Simulation summary

Cu₂O (Pn-3m, cubic) / LDA+U / atomic volume: 12 Å^3/atom [expt.: volume 12.96 Å³/atom (diffraction)]
2H-CuYO₂, at 2.5 GPa / DFT (r2SCAN) / atomic volume: 15 Å^3/atom
SnCrGe (I4mm, tetragonal) / DFT (r2SCAN) / atomic volume: 16 Å^3/atom
Sn3Ge5 (P-4m2), +1.5% biaxial strain in the (110) plane / HISS / atomic volume: 27 Å^3/atom
Ga₃Ba₂Si (P6/mmm, hexagonal) / hybrid DFT (HSE06) / atomic volume: 28 Å^3/atom
NaTe (P6₃/mmc, hexagonal) / DFT (PBEsol) / atomic volume: 31 Å^3/atom
MoTa₄Ti (C2/m, monoclinic) / DFT (r2SCAN) / atomic volume: 17 Å^3/atom
Ge₂C (I-4m2, tetragonal) / HISS / atomic volume: 15 Å^3/atom
Ag₃Na₂F₄Br (Cm, monoclinic) / hybrid DFT (HSE06) / atomic volume: 17 Å^3/atom
Li2ReCl6 (R-3) / r2SCAN+D3(BJ) / atomic volume: 21 Å^3/atom
Li7Sb (P-6m2) / DFT (PBEsol) / atomic volume: 18 Å^3/atom
IrTaSi (F-43m, cubic), uniaxial strain ∥ [111]: -4.5% / DFT (r2SCAN) / atomic volume: 17 Å^3/atom [expt.: unstrained IrTaSi (Pnma): volume 14.64 Å³/atom (diffraction)]
Pd₆NbMg (P4/mmm, tetragonal) / DFT (r2SCAN) / atomic volume: 15 Å^3/atom
rutile MoO₂ / DFT (r2SCAN) / atomic volume: 11 Å^3/atom [expt.: volume 11.02 Å³/atom (diffraction)]
CaIrO3-type MgSiO₃ / PET-MAD-S 1.6 (machine-learned potential) / atomic volume: 8 Å^3/atom [expt.: MgSiO3 (Pbca): volume 10.42 Å³/atom (diffraction)]
InTe (R-3m, rhombohedral), -1.6% isotropic strain within the (0001) plane / PET-OMAD-S+D3(BJ) (machine-learned potential) / atomic volume: 32 Å^3/atom [expt.: unstrained InTe (Fm-3m): volume 29.22 Å³/atom (diffraction)]
ZrTiV4 (F-43m) / mBEEF / atomic volume: 15 Å^3/atom
Rb3RhH6 (Fm-3m) / DFT (r2SCAN) / atomic volume: 16 Å^3/atom
CdHg2S2Se (R3m) / Stillinger-Weber (force field) / atomic volume: 26 Å^3/atom
Rh₂LaCa (Fm-3m, cubic) / WC / atomic volume: 21 Å^3/atom
Sn₂MgS₂Se (Immm, orthorhombic) / r2SCAN+rVV10 / atomic volume: 23 Å^3/atom
GeSbO₂I (I4mm, tetragonal) / DFT (r2SCAN) / atomic volume: 19 Å^3/atom
GaGe₃C₃N (Pm, monoclinic) / DFT (PBEsol) / atomic volume: 12 Å^3/atom
TaWS2Se2 (P3m1), +3% biaxial strain in the (0001) plane / rVV10 / atomic volume: 22 Å^3/atom
NiPtSi (P3m1, trigonal), uniaxial strain ∥ [1-100]: +3.6% / AM05 / atomic volume: 13 Å^3/atom
ZnPt₅ (P4/mmm, tetragonal) / LAK / atomic volume: 16 Å^3/atom
Sc2InYN4 (P2/m) / rVV10 / atomic volume: 13 Å^3/atom
Tl2Ga2S3Te (P3m1) / DFT (LDA) / atomic volume: 25 Å^3/atom
epsilon1-Cu₃Ge, +3% isotropic strain within the (010) plane / DFT (PBEsol) / atomic volume: 13 Å^3/atom
Rb₂TeO₃ (P321, trigonal) / DFT (r2SCAN) / atomic volume: 23 Å^3/atom [expt.: Rb2TeO3 (C2/m): volume 22.73 Å³/atom (diffraction)]
Ga₅P₂As₂Sb (R3m, rhombohedral) / HISS / atomic volume: 23 Å^3/atom
Ba2CoAuN (P4/mmm) / PET-OMat-S (machine-learned potential) / atomic volume: 24 Å^3/atom